DFT results

[r²SCAN] cubic manganese silicide (MnSi) (P213), on the lattice of MnGe: net magnetization = 1.06 Bohr magnetons per atom [experiment: unstrained MnSi (cubic B20, P213): saturation moment per atom 0.2 μB (single crystal, SQUID magnetometry)]
[rSCAN] vanadium selenide (VSe2), freestanding sheet, +1% biaxial strain in its plane: net magnetization = 0.33 Bohr magnetons per atom
[PBE] orthorhombic tantalum vanadium oxide (TaVO4) (Cmmm), on the lattice of TaNbO4: net magnetization = 0.32 Bohr magnetons per atom
[vdW-DF-cx] rhombohedral Mn2P2S3Se3 (R3): net magnetization = 0.00 Bohr magnetons per atom
[vdW-DF] MnSe (R-3m), +2% biaxial strain in the (0001) plane, other dimensions held: net magnetization = 0.00 Bohr magnetons per atom
[r²SCAN] Hf3V2N5 (Immm): net magnetization = 0.46 Bohr magnetons per atom
[TPSS] tetragonal lanthanum iron aluminum oxide (La2FeAlO6) (P4/mmm), at 12 GPa (remark: doubtful): net magnetization = 0.15 Bohr magnetons per atom
[PBEsol] Mn2Co2N (P4/mmm), +2% biaxial strain in the (110) plane: net magnetization = 1.32 Bohr magnetons per atom
[r²SCAN] tetragonal strontium titanium ruthenium oxide (Sr2TiRuO6) (P4/mmm), at 3 GPa: net magnetization = 0.20 Bohr magnetons per atom
[PBE] orthorhombic intermetallic FeCoNi (Amm2): net magnetization = 1.57 Bohr magnetons per atom [experiment: Fe0.3333Co0.3333Ni0.3333 (alloy, Fm-3m): saturation moment per atom 1.7 μB (5 K, SQUID magnetometry)]
[PBE+U] orthorhombic strontium nickel oxide (Sr3Ni2O5) (Immm), -2.4% biaxial strain in the (100) plane: net magnetization = 0.23 Bohr magnetons per atom
[PBE] NiAs-type CrSb (P63/mmc) (remark: doubtful: a reported test of magnetic order or of stability may not show what is said of it): net magnetization = 1.39 Bohr magnetons per atom